SiGe (P-6m2) / LDA / cell volume per atom: 21 A^3/atom
ordered In1.5Al1.5N2As (No. 156), -0.75% biaxial strain in the (0001) plane / r2SCAN / cell volume per atom: 17 A^3/atom
rhombohedral germanium selenide / PET-OMat-S (machine-learned potential) / cell volume per atom: 24 A^3/atom; vs observed: GeSe (Pnma): volume = 22.57 Å³/atom (diffraction)
Ag3Cu3Sn2 (Pm), +0.8% biaxial strain in the (001) plane / r2SCAN / cell volume per atom: 17 A^3/atom
ordered Ge0.5Si2Sn0.5C2 (No. 44), -2% biaxial strain in the (001) plane / GFN1-xTB (tight binding) / cell volume per atom: 13 A^3/atom
BaAl2SnO6 (P4/mmm), at 4 GPa / PET-OMAD-S (machine-learned potential) / cell volume per atom: 10 A^3/atom
silica (No. 141) / PBE+D3 / cell volume per atom: 9 A^3/atom; vs observed: SiO2 (P3121): volume = 12.58 Å³/atom (diffraction)
YScSi2O7 (No. 5), -0.75% biaxial strain in the (001) plane / PBE / cell volume per atom: 12 A^3/atom
cadmium chloride (No. 58) / SCAN / cell volume per atom: 25 A^3/atom; vs observed: CdCl2 (R-3m): volume = 24.94 Å³/atom (diffraction)
cadmium zirconate (No. 161), -1.5% uniaxial strain along [1-100] / MACE-MPA-0 (machine-learned potential) / cell volume per atom: 13 A^3/atom
Ti2ZrC3 (No. 139) / MACE-MPA-0 (machine-learned potential) / cell volume per atom: 11 A^3/atom
VFe2Sn (No. 225) / r2SCAN (remark: not the ground state; doubtful) / cell volume per atom: 14 A^3/atom; vs observed: volume = 13.23 Å³/atom (diffraction)
PtPd4 (R-3m), +2% uniaxial strain along [0001] / EAM (force field) / cell volume per atom: 15 A^3/atom
LaCu2Si2 (I4/mmm), +1.5% uniaxial strain along [110] / LDA / cell volume per atom: 16 A^3/atom
wurtzite lithium iodide / PET-OMat-S (machine-learned potential) / cell volume per atom: 33 A^3/atom; vs observed: LiI (Fm-3m): volume = 27.00 Å³/atom (diffraction)
VN (P63/mmc) / PBEsol / cell volume per atom: 8 A^3/atom; vs observed: VN (Fm-3m): volume = 8.79 Å³/atom (diffraction)
HfPtSe4 (No. 10) / rVV10 / cell volume per atom: 24 A^3/atom
Y3Ag4 (No. 148) / r2SCAN / cell volume per atom: 23 A^3/atom
Li2Ag3In3 (No. 8), +1.5% biaxial strain in the (001) plane / PET-OMAD-S (machine-learned potential) / cell volume per atom: 18 A^3/atom
Cu3Mg (P-3m1), at 2 GPa / LDA / cell volume per atom: 12 A^3/atom
Zr5TiN6 (Pmmm), -2% biaxial strain in the (001) plane / PET-OMat-S (machine-learned potential) / cell volume per atom: 11 A^3/atom
rhombohedral perovskite potassium niobate / rSCAN / cell volume per atom: 13 A^3/atom; vs observed: KNbO3 (P4mm): volume = 12.98 Å³/atom (diffraction)
TaMnSi (No. 46) / PBE / cell volume per atom: 14 A^3/atom
GeSb2Te4 (I-4m2) / LDA / cell volume per atom: 31 A^3/atom
TaVMoO8 (No. 8), +2% uniaxial strain along [001] / PBEsol / cell volume per atom: 13 A^3/atom
BaSnHf2O6 (No. 123) / PBEsol / cell volume per atom: 14 A^3/atom
Hf4ZrC2N3 (No. 44) / MACE-MPA-0 (machine-learned potential) / cell volume per atom: 12 A^3/atom
WTi4C5 (No. 166), +3.6% uniaxial strain along [0001] / PET-OMat-S (machine-learned potential) / cell volume per atom: 10 A^3/atom
B2 MgSc (No. 221) / PBEsol / cell volume per atom: 23 A^3/atom
MnFePd (No. 156) / LDA / cell volume per atom: 11 A^3/atom
PbGeCS (P3m1), -1.5% biaxial strain in the (0001) plane / PBE+D3 / cell volume per atom: 20 A^3/atom
LiAsBr4 (No. 12) / PBE+D3(BJ) / cell volume per atom: 26 A^3/atom